crystal  symmetry  system  theory  remark  result  measured
CsAuHgTe2  Cmme  -  rev-vdW-DF2  -  calculated band gap 0.74 eV  -
Fe5CoAl3Si3  Imm2  -  MACE-MPA-0 (machine-learned potential)  -  formation energy -0.49 eV per atom  -
GeSnO4  P2_1/c  -  GGA-PBEsol  -  formation energy -1.71 eV per atom  -
ZrVC  Cmmm  -  r²SCAN-L  -  density of electronic states g(E) within roughly 0.2 eV on either side of the Fermi level 0.671 states/eV per atom  -
Be4SeTe3  P-4m2  P = 6 GPa  mBEEF  -  atomic volume 19.4 Å³ per atom  -
Mg5CdO6  P4/mmm  -  GGA-PBEsol  -  formation energy -2.46 eV per atom  -
costibite CoSbS  -  -  r²SCAN  -  atomic volume 17.0 Å³ per atom  volume 17.15 Å³/atom (diffraction)
Al4P2AsSb  I-4  -  PBEsol+D3  -  calculated band gap 1.12 eV  -
TaZn5  P-62m  -  r²SCAN+SOC  -  atomic volume 14.6 Å³ per atom  -
NaZnSb  F-43m  -  BEEF-vdW  -  lowest zone-centre optic mode frequency (negative when imaginary) 106.2 1/cm  -
Hg2Ge2P3Bi  C2  -  r²SCAN  -  atomic volume 25.1 Å³ per atom  -
PdAu2Zn  P4mm  -  GGA-PBEsol  -  density of electronic states g(E) within roughly 0.2 eV on either side of the Fermi level 0.292 states/eV per atom; mean magnitude of the group velocity on the Fermi surface 9.345 10⁵ m/s; isotropic shear modulus μ (Hill approximation) 34.00 GPa; aggregate Young's modulus Y (VRH) 95.54 GPa; C11 211.8 GPa; C12 136.0 GPa  -
Ti4Cu  I4/m  -  AM05  -  density of electronic states g(E) within roughly 0.2 eV on either side of the Fermi level 1.564 states/eV per atom  -
Ca2Ga4SO7  R3m  -  GW (G₀W₀@r²SCAN)  -  calculated direct band gap 3.939 eV  -
Cs2ThCl4IBr  Cm  -  HSE  -  a 14.35 Å; b-axis length 7.831 Å; c-axis lattice parameter 6.414 Å; crystal density 3.904 g/cm^3; average nearest-neighbor distance 2.974 Å; conventional unit-cell parameter β 92.06 deg  -
HfTiCN  P-6m2  -  BLYP  -  calculated band gap 0.00 eV  -
SrGeSn2O6  Imm2  -  MACE-MPA-0 (machine-learned potential)  -  bulk modulus 113 GPa  -
Fr2CuAgSO3  Cm  -  r²SCAN  -  calculated band gap 1.07 eV  -
HfTiNbGe  P4mm  same cell size and shape as HfTiNbSn  r²SCAN  -  average nearest-neighbor distance 2.912 Å; average Ge-site bond length (14 nearest neighbors) 3.131 Å  -
Ag2CdVS2Te2  Fmm2  -  r²SCAN  -  crystal density 5.401 g/cm^3; average nearest-neighbor distance 2.443 Å; a 8.189 Å; b-axis length 8.719 Å; c-axis lattice parameter 12.03 Å; average V-site bond length (2 nearest neighbors) 2.232 Å  -
CaZr2Ru2  I4/mmm  -  GGA-PBEsol  -  bulk modulus 110 GPa  -
Ti4NbCo  P4/mmm  -  HSE  doubtful  atomic volume 16.2 Å³ per atom  -
MgZn2S3  Pmn21  -  GGA-PBEsol  -  formation energy -1.02 eV per atom  -
AuIn2Cu2Sb  R-3m  -  PET-OMAD-S (machine-learned potential)  without LO-TO splitting  highest phonon wavenumber at q = 0 (without LO–TO splitting) 154 1/cm  -